DFT results

crystal & space group & system & measured & method & remark & result \\
\hline
yttrium nickel carbide (YNiC$_2$) & Amm2, No. 38 & - & - & RPBE & doubtful: it includes the strain energy of another functional's geometry & enthalpy of formation -0.41 eV/atom \\
palladium nickel silicide (PdNiSi$_2$) & Pmn2$_1$, No. 31 & -0.5% uniaxial strain along [001] & - & PBEsol & - & density of states N(E) averaged over approximately E$_F$ ± 0.2 eV 0.284 states/eV per atom; E(ε) − E(0) 0.109 meV per atom; stress along the uniaxial loading direction (positive for tension) -0.613 GPa \\
GeSi$_5$C$_5$Sn & Pm, No. 6 & -2% biaxial strain in the (001) plane & - & PBE+D3(BJ) & - & density of states N(E) averaged over approximately E$_F$ ± 0.4 eV 0.126 states/eV per atom; E(ε) − E(0) 10.40 meV per atom; average in-plane normal stress (+ tensile, − compressive) -6.660 GPa \\
Cd$_2$Zn$_2$Se$_3$Te & Pmm2, No. 25 & - & - & PBE & - & modulus of rigidity (Hill average) 18.98 GPa; polycrystalline Young's modulus (Hill) 50.17 GPa; VRH Poisson's ratio 0.322; polycrystalline longitudinal sound velocity 3.681 km/s; transverse wave speed c$_T$ in a polycrystalline solid 1.887 km/s \\
NbSi2 & Cmcm & - & - & vdW-DF & - & density of states N(E) averaged over approximately E$_F$ ± 0.2 eV 0.437 states/eV per atom \\
Sc$_4$COCl$_4$ & - & sheet & - & PBE & - & work function Φ 4.29 eV \\
Hg$_2$ZnSTe$_2$ & P3m1, No. 156 & - & - & PBEsol & - & elastic constant C$_{44}$ 13.74 GPa; VRH Poisson's ratio 0.350; polycrystalline longitudinal sound velocity 3.134 km/s; transverse wave speed c$_T$ in a polycrystalline solid 1.504 km/s; Debye temperature from elastic constants 163.7 K \\
In4P3As & R-3m & -0.8% biaxial strain in the (10-10) plane & - & PBE & - & volume 22.1 Å^3/atom \\
In$_2$B$_3$As$_5$ & Imm2, No. 44 & - & - & PET-OMAD-S (machine-learned potential) & - & modulus of rigidity (Hill average) 50.51 GPa; polycrystalline Young's modulus (Hill) 127.4 GPa; VRH Poisson's ratio 0.261; theoretical Vickers hardness (H$_v$, empirical model) 7.626 GPa; polycrystalline longitudinal sound velocity 5.216 km/s; transverse wave speed c$_T$ in a polycrystalline solid 2.967 km/s \\
B1 LaAs & - & -1.5% biaxial strain in the (110) plane & - & BLYP & - & E(ε) − E(0) 5.425 meV per atom; average in-plane normal stress (+ tensile, − compressive) -1.867 GPa \\
K2S & Fm-3m & - & - & WC & - & computed bandgap energy 2.53 eV \\
intermetallic FeCu & P4/mmm, No. 123 & - & FeCu (alloy, Fm-3m): formation enthalpy = 25.99 kJ/mol (DSC heat of decomposition into Fe and Cu) & PBEsol & - & enthalpy of formation 0.09 eV/atom \\
scandium aluminum oxide (ScAlO$_3$) & Cm, No. 8 & - & - & SevenNet-l3i5+D3(BJ) (machine-learned potential) & - & enthalpy of formation -3.21 eV/atom \\
tetragonal BiOI & P4/nmm, No. 129 & - & - & LDA & - & modulus of rigidity (Hill average) 22.49 GPa; polycrystalline Young's modulus (Hill) 56.28 GPa; elastic constant C$_{11}$ 110.9 GPa; elastic constant C$_{12}$ 46.25 GPa; elastic constant C$_{13}$ 18.80 GPa \\
SnSi$_3$O$_8$ & Immm, No. 71 & -1.5% biaxial strain in the (010) plane & - & PBEsol & - & static ε$_r$ 13.6 \\
SnGeSSe & - & sheet, +1% biaxial strain in its plane & - & HSEsol & doubtful & electron affinity (EA) 3.67 eV \\
indium gallium aluminum selenide (InGa$_2$AlSe$_6$) & R3, No. 146 & +1.6% biaxial strain in the (0001) plane & - & PBEsol & - & length of lattice vector a 6.665 Å; lattice parameter c 17.50 Å; mass density 5.587 g/cm³; mean NN distance 2.562 Å; minimum first-shell coordination distance d$_{min}$ of Se 2.541 Å; longest Se bond length in the first coordination shell 2.855 Å \\
cadmium iodide (CdI$_2$) & - & sheet, +2% biaxial strain in its plane & - & PBEsol & - & lowest ω$_{opt}$(Γ) (< 0 if imaginary) 51.03 cm⁻¹ \\
aluminum niobium oxide (AlNbO$_4$) & P$\bar{4}$m2, No. 115 & at 20 GPa & - & PBEsol & doubtful & m$_e$* 0.69 m₀ \\
Cu & Fm$\bar{3}$m, No. 225 & -0.8% uniaxial strain along [110] & - & EAM (force field) & - & E(ε) − E(0) 0.313 meV per atom; stress along the uniaxial loading direction (positive for tension) -1.080 GPa \\
Al$_3$PAs$_2$ & I$\bar{4}$m2, No. 119 & -2.25% uniaxial strain along [100] & - & PET-OMat-S (machine-learned potential) & - & E(ε) − E(0) 4.056 meV per atom; stress along the uniaxial loading direction (positive for tension) -2.596 GPa \\
manganese nickel tin germanide (Mn$_5$NiSnGe) & Amm2, No. 38 & - & - & r²SCAN & doubtful: it includes the strain energy of another functional's geometry & enthalpy of formation 0.06 eV/atom \\
SnCd$_4$SiO$_8$ & F$\bar{4}$3m, No. 216 & - & - & SevenNet-l3i5 (machine-learned potential) & - & K$_0$ 132 GPa \\
strontium zirconium oxide (SrZrO$_3$) & Pm$\bar{3}$m, No. 221 & on the lattice of SrTiO3 & - & PBEsol & - & lowest ω$_{opt}$(Γ) (< 0 if imaginary) -193.4 cm⁻¹ \\